DFT results

- α-V2O5, biaxial ε∥ = -3.6%, (001) plane: r2SCAN V/N 12.6 Å^3/atom; vs experimental value: unstrained V2O5 (Pmmn): volume 12.91 Å³/atom (diffraction)
- Mo4Se5Te3 (space group Pm), -1.5% biaxial strain in the (001) plane: PBE+D3(BJ) V/N 21.0 Å^3/atom